DFT results

NdZnPO (R-3m, #166) | DFT-r2SCAN | cell volume per atom: 18 Å³/atom
ScCoH4 (Cmcm, #63) | DFT-r2SCAN | cell volume per atom: 7 Å³/atom
LiCaN (P42/mmc, #131) | DFT-r2SCAN | cell volume per atom: 15 Å³/atom
lithium monophosphide (P21/c, #14) | DFT-r2SCAN | cell volume per atom: 16 Å³/atom [lab value: volume 15.58 Å³/atom (diffraction)]
KNaBaH4 (I4mm) | rev-vdW-DF2 | cell volume per atom: 18 Å³/atom
Be(N3)Cl (C2/m) | r2SCAN+rVV10 | cell volume per atom: 16 Å³/atom
TiRe2 (P-3m1, #164) | DFT-r2SCAN | cell volume per atom: 15 Å³/atom
SrIn2 (P63/mmc) | DFT-r2SCAN | cell volume per atom: 30 Å³/atom
CaPtO2 (P4/mmm, #123) | DFT-r2SCAN | cell volume per atom: 13 Å³/atom
Ba3Zn2As4 (C2/m, #12) | DFT-r2SCAN | cell volume per atom: 28 Å³/atom [lab value: volume 28.08 Å³/atom (296 K, diffraction)]
LiCuO (P63/mmc) | DFT-r2SCAN | cell volume per atom: 11 Å³/atom [lab value: LiCuO (I4/mmm): volume 11.50 Å³/atom (diffraction)]
Li2CdPd2O4 (C2/m, #12) | DFT-r2SCAN | cell volume per atom: 11 Å³/atom
Rb3GaF6 (Fm-3m) | DFT-r2SCAN | cell volume per atom: 18 Å³/atom
NaCa2 (I4/mmm, #139) | DFT-r2SCAN | cell volume per atom: 41 Å³/atom
NaLi3Pt2 (P-6m2, #187) | r2SCAN+rVV10 | cell volume per atom: 15 Å³/atom
MgTiF6 (R-3) | DFT-r2SCAN | cell volume per atom: 13 Å³/atom